Simulation summary

Crystal & Symmetry & Case & experiment & Functional & Result \\
\hline
orthorhombic Al$_2$B$_4$N$_3$P$_3$ & Amm2, orthorhombic & - & - & PET-OMAD-S+D3(BJ) (machine-learned potential) & lowest zone-centre optic mode frequency (negative when imaginary) -228.0 cm^-1 \\
orthorhombic Re$_3$B & Cmcm, orthorhombic & at p = 12 GPa & Re3B (Cmcm) at ambient pressure: volume 12.21 Å³/atom (diffraction) & PBE+rVV10L & V/N 12 A^3/atom \\
monoclinic ordered Mg$_{0.375}$Zn$_{0.625}$O & Cm, monoclinic & biaxially strained by -1.5% in the (100) plane & - & PET-MAD-S 1.6+D3(BJ) (machine-learned potential) & V/N 12 A^3/atom \\
Ruddlesden–Popper Sr$_3$Ir$_2$O$_7$ & Ccce, orthorhombic & under uniaxial strain of +2% in the [100] direction, other dimensions fixed & - & SevenNet-l3i5 (machine-learned potential) & strain energy per atom 2.922 meV per atom; axial stress under uniaxial loading (tensile positive) 3.397 GPa \\
tetragonal MnFeCo$_3$Ni$_3$ & P$\bar{4}$m2, tetragonal & - & - & WC & DOS near E$_F$ (about ±0.2 eV) 1.167 states/eV per atom; spin polarisation near the Fermi level 4.24 %; maximum spin magnetic moment on a single atom 2.604 μB \\
tetragonal Ca$_2$LaCP & P4mm, tetragonal & at p = 2 GPa & - & DFT (r2SCAN) & (V − V$_0$)/V$_0$ -3.890 % \\
orthorhombic AuAlGe$_2$O$_6$ & Pmm2, orthorhombic & at p = 5 GPa & - & PET-MAD-S 1.6 (machine-learned potential) & V/N 11 A^3/atom \\
hexagonal close-packed Zn & - & at p = 6 GPa & Zn (P63/mmc) at ambient pressure: melting point 692 K (0.08% Pb) & DFT (PBEsol) & DOS near E$_F$ (about ±0.2 eV) 0.172 states/eV per atom; avg. Fermi velocity v$_F$ 14.76 10⁵ m/s; T$_m$ 913.0 K \\